First-principles data

Q: What does GGA-PBE give for RbSnBi [Pnma]?
A: The atomic volume is 43.4 Å³/atom.

Q: What does r²SCAN give for SrFeON [I212121]?
A: The atomic volume is 14.7 Å³/atom.

Task: estimate the r²SCAN result for K$_2$Fe$_3$Se$_4$ [Ibam].
Answer: atomic volume 24.5 Å³/atom

Q: What does GGA-PBE give for Cr$_2$CoP [I$\bar{4}$2m]?
A: The atomic volume is 11.2 Å³/atom.

Task: estimate the r²SCAN result for NiPt$_5$Ga$_2$ [I4/mmm].
Answer: atomic volume 14.4 Å³/atom

Task: estimate the r²SCAN result for RbLi4Br5 [C2].
Answer: atomic volume 28.8 Å³/atom

Q: What does GGA-PBE give for lead diiodide (PbI$_2$) [Cm]?
A: The atomic volume is 49.2 Å³/atom.
Experimentally, PbI2 (R-3m) has a volume of 41.84 Å³/atom (diffraction).

Q: What does r²SCAN give for Eu$_3$Ga$_2$O$_7$ [I4/mmm]?
A: The atomic volume is 12.1 Å³/atom.

Task: estimate the r²SCAN result for KVS$_2$ [R$\bar{3}$m].
Answer: atomic volume 20.8 Å³/atom

Q: What does r2SCAN+U give for K$_5$Co$_2$Fe$_3$O$_{10}$ [I$\bar{4}$2d]?
A: The atomic volume is 15.3 Å³/atom.

Q: What does r²SCAN give for SrCu2B2C [I4/mmm]?
A: The atomic volume is 12.3 Å³/atom.

Q: What does GGA-PBE give for Gd2Bi [P63/mmc]?
A: The atomic volume is 29.9 Å³/atom.

Q: What does r2SCAN+U give for FeTlO2 [Ima2, no. 46]?
A: The atomic volume is 16.2 Å³/atom.

Task: estimate the r²SCAN result for SrHg$_5$In [I$\bar{4}$m2].
Answer: atomic volume 26.3 Å³/atom

Task: estimate the r²SCAN result for ordered NaMnSb$_{0.5}$As$_{0.5}$ [P4mm].
Answer: atomic volume 22.6 Å³/atom

Q: What does r2SCAN+rVV10 give for K2Mg2(CO3)3 [P63/mmc]?
A: The atomic volume is 11.6 Å³/atom.